Calculated properties

MnNiS4 (C2/m) by rev-vdW-DF2 => volume per atom 16.1 A^3/atom
trigonal La2GeI2 (P-3m1) by r2SCAN+D3(BJ) => volume per atom 37.9 A^3/atom; vs lab value: volume 37.29 Å³/atom (diffraction)
SrCa2Zn9 (R-3m) by PET-OMat-S (machine-learned potential) => volume per atom 19.8 A^3/atom
Ac4CoCl5 (Immm) by DFT-PBEsol => volume per atom 29.7 A^3/atom
orthorhombic Mg3ZnO4 (Imm2) by SevenNet-l3i5 (machine-learned potential) => volume per atom 11.5 A^3/atom
BaIrPtS5O (P1) by DFT-r2SCAN => volume per atom 22.5 A^3/atom
tetragonal V8Ga2PbSi (I4/mmm) by PET-OMAD-S (machine-learned potential) => volume per atom 14.0 A^3/atom
Hf2ZrPd4As4 (I-42m) by DFT-r2SCAN => volume per atom 20.1 A^3/atom
tetragonal FeCo3Ga4 (P4/mmm) by MACE-MPA-0 (machine-learned potential) => volume per atom 12.0 A^3/atom
orthorhombic Pd3MnPtNi7 (Pmm2) by DFT-r2SCAN => volume per atom 12.5 A^3/atom
V3Si4Ge2 (C2) by PET-MAD-S 1.6 (machine-learned potential) => volume per atom 13.0 A^3/atom
Cs4RhO4 (C2/m) by DFT-HSE06 => volume per atom 25.1 A^3/atom
orthorhombic LaYNiCu (Amm2) by DFT-r2SCAN => volume per atom 22.3 A^3/atom
Y6Cu2Zn3Ag (I4mm) by DFT-PBEsol => volume per atom 21.4 A^3/atom
orthorhombic HfNb2P (Cmcm) by DFT-PBEsol => volume per atom 17.0 A^3/atom
tetragonal RuPb2 (P4/mmm) by GAM => volume per atom 26.2 A^3/atom